First-principles data

Pt$_3$Co in Pmmm was studied in GGA-PBEsol, where its net magnetic moment equals 0.71 μB per atom. Experimentally, Co0.25Pt0.75 (Pm-3m) has a saturation moment per atom of 0.61 μB. Within r2SCAN meta-GGA, PtMn$_3$ in Pm-3m is found to have a net magnetic moment of 2.36 μB per atom. the (11-20) Ga$_2$Fe$_3$ surface in R-3m (4.0 Å thick film) was studied in HSE06 hybrid DFT (remark: doubtful: the cells may be in different spin or electronic states, so their differences needn't come from the stated change), where its net magnetic moment equals 1.77 μB per atom. the (100) Ir$_2$UGe$_2$ surface in P4/nmm (4.1 Å thick film) was studied in r2SCAN meta-GGA (remark: not the ground state), where its net magnetic moment equals 0.41 μB per atom. Ni$_2$Co$_4$Fe in Cm was studied in PBEsol+SOC, where its net magnetic moment equals 1.43 μB per atom. Within r2SCAN meta-GGA, Na5RuO4 in C2/m is found to have a net magnetic moment of 0.30 μB per atom. Within HSEsol, NiFeSe$_4$ in C2/m is found to have a net magnetic moment of 0.37 μB per atom. Within DFT-LDA, Cd$_2$Dy in P6/mmm is found to have a net magnetic moment of 1.57 μB per atom. the (010) Co$_2$Fe$_3$Mn surface in Cmmm (11.9 Å thick film) was studied in r2SCAN meta-GGA, where its net magnetic moment equals 2.53 μB per atom. Within HSE06 hybrid DFT, Pd$_3$Co$_3$FeMn in C2/m is found to have a net magnetic moment of 1.82 μB per atom. A freestanding sheet of Pt$_3$MnO$_8$ in R-3m (1L) was studied in HSE06 hybrid DFT (remark: not the ground state), where its net magnetic moment equals 0.25 μB per atom. Within rVV10, a sheet of CrGaSe3 in P21/m (1 layer) is found to have a net magnetic moment of 0.60 μB per atom. Within HSE12s, hexagonal iron germanide in P6/mmm is found to have a net magnetic moment of 1.32 μB per atom. Experiment gives FeGe (P213) a net moment of 0.5 μB/atom (on a bulk sample). Within DFT-LDA, a (001)-oriented film of Au$_2$Ni (thickness ~13 Å, Cu replacing the outermost Au atoms) is found to have a net magnetic moment of 0.07 μB per atom. The (110) surface of Hf2CrRh in P4/mmm (6.8 Å film) was studied in HSE06 hybrid DFT, where its net magnetic moment equals 0.78 μB per atom. Within PBEsol+SOC, CeCo2Ge2 in I4/mmm is found to have a net magnetic moment of 0.15 μB per atom. RhLaBa$_2$O$_6$ in Fm-3m was studied in r2SCAN meta-GGA, where its net magnetic moment equals 0.20 μB per atom. A (110) film of NiFe (about 10 Å thick ({110} on the underlying cubic axes), with Mo for the outermost Fe) was studied in r2SCAN meta-GGA (remark: doubtful), where its net magnetic moment equals 1.29 μB per atom. Sn$_6$Fe$_4$Y in I-42m was studied in GGA-PBEsol, where its net magnetic moment equals 0.09 μB per atom. K2AuCoO4 in Amm2 was studied in r²SCAN+rVV10, where its net magnetic moment equals 0.25 μB per atom. Within HSE06 hybrid DFT, MgFeAlO4 in Imma (remark: not the ground state) is found to have a net magnetic moment of 0.71 μB per atom. Measurements on MgFeAlO4 (spinel, Fd-3m) find a saturation moment per atom of 0.043 μB. Within GGA-PBEsol, the (11-20) VMnRbCl$_6$ surface in P312 (12.6 Å thick film) is found to have a net magnetic moment of 0.78 μB per atom. Within r2SCAN meta-GGA, Ni$_2$Co$_7$ in P-31m is found to have a net magnetic moment of 1.57 μB per atom. the (110) FeLuNO surface in P4/mmm (6.9 Å thick film) was studied in TM, where its net magnetic moment equals 0.98 μB per atom.